DFT results

When the point defect Ge_{Si} in CaAlSi in I4₁md (1 out of 10) is calculated with r2SCAN+SOC, the density of states within about 0.4 eV of the Fermi level is 0.334 states/eV per atom. When the point defect Hg_{Bi} in GeBi₂Te₄ in R-3m (x_Hg = 25%) is calculated with r²SCAN, the computed widest gap near the Fermi level is 0.479 eV and the computed gap between filled and empty levels is 0.000 eV. Experiment gives undoped GeBi2Te4 (R-3m) a band gap of 0.2 eV.